Calculated properties

PBE gives Pb2Mg2Se3Te [P3m1, No. 156] a direction-averaged hole mass mh (harmonic mean) of 1.035 m0.
PBE gives Sc2SeTe2 [P-6m2, No. 187] (+1% (0001) biaxial strain) an atomic volume of 31 Å³/atom.
PBE+D3(BJ) gives ScAlCl6 [R3, No. 146] an atomic volume of 24 Å³/atom.
RPBE predicts that Ag2S [Cmcm, No. 63] (-1% (001) biaxial strain) has a lowest zone-centre optic mode frequency (negative when imaginary) of 32.35 cm-1.
rSCAN gives cubic Laves phase LaAl2 [Fd-3m] an electronic density of states near the Fermi level (within about 0.2 eV) of 0.584 states/eV per atom.
HSE06 gives PbHfO4 [P-4m2, No. 115] (lattice fixed to that of HfZrO4) a calculated min. direct gap of 2.206 eV.
revPBE gives Cu2O [Pn-3m] (remark: doubtful) a bulk elastic modulus of 74 GPa. Experimentally, it has a bulk modulus of 112 GPa (cuprite, simple cubic, quoted earlier experiment).
GLLB-SC gives MgZnO2 [P3m1] (+2% biaxial strain in the (11-20) plane) a calculated min. direct gap of 3.797 eV. When MgZnO2 (alloy, P63mc) is measured, the band gap is 4.5 eV (film).
PBEsol gives WZrHfN3 [P3m1, No. 156] an enthalpy of formation of -1.3 eV atom⁻¹.
PW91 gives CuZrTi [I4mm, No. 107] an electronic density of states near the Fermi level (within about 0.2 eV) of 0.605 states/eV per atom and a mean Fermi velocity ⟨vF⟩ of 3.492 10⁵ m/s.
PBE+D3(BJ) gives rocksalt InSe [Fm-3m, No. 225] an atomic volume of 25 Å³/atom.
PBEsol gives HgCdSSe [P3m1, No. 156] (remark: doubtful) a single-crystal elastic constant C44 of 12.40 GPa, a Poisson's ratio (Voigt–Reuss–Hill average) of 0.381, a vL (polycrystal) of 3.379 km s⁻¹, a transverse acoustic velocity vT in polycrystalline form of 1.480 km s⁻¹ and a ΘD (elastic) of 166.2 K.